Simulation summary

DFT (PBEsol) predicts that a boron-for-aluminum substitution (B_Al) in chalcopyrite CuAlSe₂ [I4̄2d] (sublattice concentration 1/8) has a computed widest gap in the density of states around EF of 1.015 eV and a computed energy gap between occupied and unoccupied states of 1.015 eV. In the lab, undoped CuAlSe2 (I-42d) shows a band gap of 2.65 eV.

DFT-LDA predicts that an antimony-for-tellurium substitution (Sb_Te) (next to 4 Cd) in PbCd₃Se₂Te₂ [Cm] (sublattice concentration 1/8) has a computed widest gap in the density of states around EF of 0.750 eV and a computed energy gap between occupied and unoccupied states of 0.000 eV.